First-principles data

Calculations on In3Pt12Rh (P4/mmm) with DFT-r2SCAN yield a shear elastic modulus of 66.3 GPa, an elastic modulus of 181 GPa, a Poisson's coefficient ν of 0.37, a crystal density of 18.2 g/cm^3, a bulk modulus of elasticity of 228 GPa and a universal elastic anisotropy (AU) of 0.29.
Calculations on ZrPdBa2O6 (Fm-3m) with DFT-r2SCAN yield a shear elastic modulus of 98.9 GPa, an elastic modulus of 247 GPa, a Poisson's coefficient ν of 0.25, a crystal density of 6.87 g/cm^3, a bulk modulus of elasticity of 165 GPa and a universal elastic anisotropy (AU) of 0.09.
With DFT-r2SCAN, we obtain for GaCu3 (P63/mmc) a shear elastic modulus of 51.6 GPa, an elastic modulus of 139 GPa, a Poisson's coefficient ν of 0.35, a crystal density of 8.91 g/cm^3, a bulk modulus of elasticity of 150 GPa and a universal elastic anisotropy (AU) of 0.29.
With DFT-r2SCAN, we obtain for VRh2Cu (Pmmn) a shear elastic modulus of 47.7 GPa, an elastic modulus of 134 GPa, a Poisson's coefficient ν of 0.41, a crystal density of 10.3 g/cm^3, a bulk modulus of elasticity of 244 GPa and a universal elastic anisotropy (AU) of 11.
With DFT-r2SCAN, we obtain for Al2ZnIr3 (P4/mmm) a shear elastic modulus of 131 GPa, an elastic modulus of 334 GPa, a Poisson's coefficient ν of 0.27, a crystal density of 14.4 g/cm^3, a bulk modulus of elasticity of 245 GPa and a universal elastic anisotropy (AU) of 0.04.
With DFT-r2SCAN, we obtain for Ta2Sr6O11 (P1) a shear elastic modulus of 50.2 GPa, an elastic modulus of 129 GPa, a Poisson's coefficient ν of 0.28, a crystal density of 6.02 g/cm^3, a bulk modulus of elasticity of 99.3 GPa and a universal elastic anisotropy (AU) of 0.14. Experimentally, Ta2Sr6O11 (phase not stated) has a density of 6.088 g/cm³ (X-ray density).
Calculations on BaMgZnV2O8 (Iba2) with DFT-r2SCAN yield a shear elastic modulus of 48.4 GPa, an elastic modulus of 124 GPa, a Poisson's coefficient ν of 0.28, a crystal density of 4.65 g/cm^3, a bulk modulus of elasticity of 95.4 GPa and a universal elastic anisotropy (AU) of 0.24.
With DFT-r2SCAN, we obtain for GaRh4MgSc2 (P4/mmm) a shear elastic modulus of 74.7 GPa, an elastic modulus of 194 GPa, a Poisson's coefficient ν of 0.30, a crystal density of 8.14 g/cm^3, a bulk modulus of elasticity of 159 GPa and a universal elastic anisotropy (AU) of 0.00.
With r²SCAN+rVV10, we obtain for SnInSb (P63mc) a shear elastic modulus of 22.8 GPa, an elastic modulus of 57.5 GPa, a Poisson's coefficient ν of 0.26, a crystal density of 6.75 g/cm^3, a bulk modulus of elasticity of 39.9 GPa and a universal elastic anisotropy (AU) of 0.41.
Calculations on Ga2Ba3Ge2 (Immm) with DFT-r2SCAN yield a shear elastic modulus of 24.0 GPa, an elastic modulus of 59.0 GPa, a Poisson's coefficient ν of 0.23, a crystal density of 5.29 g/cm^3, a bulk modulus of elasticity of 36.4 GPa and a universal elastic anisotropy (AU) of 0.51.
Calculations on TiGa2MgO6 (R3) with DFT-r2SCAN yield a shear elastic modulus of 89.7 GPa, an elastic modulus of 235 GPa, a Poisson's coefficient ν of 0.31, a crystal density of 5.15 g/cm^3, a bulk modulus of elasticity of 204 GPa and a universal elastic anisotropy (AU) of 0.43.
With DFT-r2SCAN, we obtain for CoPd4Al5 (P4/mmm) a shear elastic modulus of 71.2 GPa, an elastic modulus of 188 GPa, a Poisson's coefficient ν of 0.32, a crystal density of 7.52 g/cm^3, a bulk modulus of elasticity of 172 GPa and a universal elastic anisotropy (AU) of 0.87.
With r²SCAN+rVV10, we obtain for BiCa2As2 (P4/mbm) a shear elastic modulus of 26.6 GPa, an elastic modulus of 68.8 GPa, a Poisson's coefficient ν of 0.29, a crystal density of 5.75 g/cm^3, a bulk modulus of elasticity of 54.9 GPa and a universal elastic anisotropy (AU) of 1.1.
With DFT-r2SCAN, we obtain for BaSrAg2O4 (I4/mmm) a shear elastic modulus of 51.8 GPa, an elastic modulus of 132 GPa, a Poisson's coefficient ν of 0.28, a crystal density of 6.61 g/cm^3, a bulk modulus of elasticity of 92.1 GPa and a universal elastic anisotropy (AU) of 1.1.
With r²SCAN+rVV10, we obtain for C4H14F2N2O10P2U2 (P-1) a shear elastic modulus of 13.6 GPa, an elastic modulus of 34.1 GPa, a Poisson's coefficient ν of 0.26, a crystal density of 3.77 g/cm^3, a bulk modulus of elasticity of 18.9 GPa and a universal elastic anisotropy (AU) of 2.7.
With DFT-r2SCAN, we obtain for VRh6Ga (P4/mmm) a shear elastic modulus of 122 GPa, an elastic modulus of 316 GPa, a Poisson's coefficient ν of 0.29, a crystal density of 11.3 g/cm^3, a bulk modulus of elasticity of 255 GPa and a universal elastic anisotropy (AU) of 0.57.
With DFT-r2SCAN, we obtain for Al4Zn3AgCa2 (P-4m2) a shear elastic modulus of 34.1 GPa, an elastic modulus of 87.3 GPa, a Poisson's coefficient ν of 0.28, a crystal density of 4.18 g/cm^3, a bulk modulus of elasticity of 66.0 GPa and a universal elastic anisotropy (AU) of 0.18.
Calculations on Sc5Sn3Si (P63/mcm) with DFT-r2SCAN yield a shear elastic modulus of 55.0 GPa, an elastic modulus of 133 GPa, a Poisson's coefficient ν of 0.21, a crystal density of 5.13 g/cm^3, a bulk modulus of elasticity of 76.2 GPa and a universal elastic anisotropy (AU) of 0.03.
With r²SCAN+rVV10, we obtain for C8H10N4NiO6S2 (P-1) a shear elastic modulus of 15.3 GPa, an elastic modulus of 40.1 GPa, a Poisson's coefficient ν of 0.31, a crystal density of 2.13 g/cm^3, a bulk modulus of elasticity of 29.5 GPa and a universal elastic anisotropy (AU) of 6.1.
With DFT-r2SCAN, we obtain for SnAg3 (Pmm2) a shear elastic modulus of 22.0 GPa, an elastic modulus of 60.7 GPa, a Poisson's coefficient ν of 0.38, a crystal density of 9.64 g/cm^3, a bulk modulus of elasticity of 83.9 GPa and a universal elastic anisotropy (AU) of 0.69. When SnAg3 (Cu3Ti type (oP8), Pmmn) is measured, the density is 9.93 g/cm³. When SnAg3 (Pmmn) is measured, the Young's modulus is 75 GPa (nanoindentation).
Calculations on AgBiS2O8 (R-3) with DFT-r2SCAN yield a shear elastic modulus of 17.5 GPa, an elastic modulus of 46.5 GPa, a Poisson's coefficient ν of 0.33, a crystal density of 5.42 g/cm^3, a bulk modulus of elasticity of 42.9 GPa and a universal elastic anisotropy (AU) of 1.3.
With DFT-r2SCAN, we obtain for SnInNi2 (Pmm2) a shear elastic modulus of 52.6 GPa, an elastic modulus of 138 GPa, a Poisson's coefficient ν of 0.31, a crystal density of 8.58 g/cm^3, a bulk modulus of elasticity of 123 GPa and a universal elastic anisotropy (AU) of 0.27.
Calculations on Rh2YGeSi (I4mm) with DFT-r2SCAN yield a shear elastic modulus of 84.0 GPa, an elastic modulus of 213 GPa, a Poisson's coefficient ν of 0.27, a crystal density of 7.82 g/cm^3, a bulk modulus of elasticity of 154 GPa and a universal elastic anisotropy (AU) of 0.20.
With r²SCAN+rVV10, we obtain for Ba5OSe4 (I4) a shear elastic modulus of 22.5 GPa, an elastic modulus of 56.7 GPa, a Poisson's coefficient ν of 0.26, a crystal density of 5.09 g/cm^3, a bulk modulus of elasticity of 39.1 GPa and a universal elastic anisotropy (AU) of 0.73.
With DFT-r2SCAN, we obtain for RbO2H2F (P-421m) a shear elastic modulus of 9.1 GPa, an elastic modulus of 24.3 GPa, a Poisson's coefficient ν of 0.33, a crystal density of 2.91 g/cm^3, a bulk modulus of elasticity of 23.9 GPa and a universal elastic anisotropy (AU) of 0.38.
With DFT-r2SCAN, we obtain for Al3Zr5N (P63/mcm) a shear elastic modulus of 76.5 GPa, an elastic modulus of 189 GPa, a Poisson's coefficient ν of 0.24, a crystal density of 5.53 g/cm^3, a bulk modulus of elasticity of 119 GPa and a universal elastic anisotropy (AU) of 0.10.
Calculations on Ca6Pd2Si (P-62m) with DFT-r2SCAN yield a shear elastic modulus of 15.3 GPa, an elastic modulus of 40.8 GPa, a Poisson's coefficient ν of 0.33, a crystal density of 3.23 g/cm^3, a bulk modulus of elasticity of 40.2 GPa and a universal elastic anisotropy (AU) of 1.2.
Calculations on MnTa2Si3 (P63/mmc) with DFT-r2SCAN yield a shear elastic modulus of 139 GPa, an elastic modulus of 348 GPa, a Poisson's coefficient ν of 0.25, a crystal density of 10.5 g/cm^3, a bulk modulus of elasticity of 228 GPa and a universal elastic anisotropy (AU) of 0.11.
Calculations on AuYbSb (P63mc) with DFT-r2SCAN yield a shear elastic modulus of 25.6 GPa, an elastic modulus of 68.2 GPa, a Poisson's coefficient ν of 0.33, a crystal density of 11.3 g/cm^3, a bulk modulus of elasticity of 63.2 GPa and a universal elastic anisotropy (AU) of 0.97.
With DFT-r2SCAN, we obtain for Cr2InS4 (Fd-3m) a shear elastic modulus of 22.8 GPa, an elastic modulus of 62.8 GPa, a Poisson's coefficient ν of 0.37, a crystal density of 4.12 g/cm^3, a bulk modulus of elasticity of 82.9 GPa and a universal elastic anisotropy (AU) of 2.3.
With r²SCAN+rVV10, we obtain for BiLa2Sb (R-3m) a shear elastic modulus of 31.9 GPa, an elastic modulus of 80.3 GPa, a Poisson's coefficient ν of 0.26, a crystal density of 7.10 g/cm^3, a bulk modulus of elasticity of 55.1 GPa and a universal elastic anisotropy (AU) of 1.6.
Calculations on Sn6Au2Mn (Immm) with DFT-r2SCAN yield a shear elastic modulus of 14.4 GPa, an elastic modulus of 40.4 GPa, a Poisson's coefficient ν of 0.40, a crystal density of 8.72 g/cm^3, a bulk modulus of elasticity of 65.4 GPa and a universal elastic anisotropy (AU) of 0.57.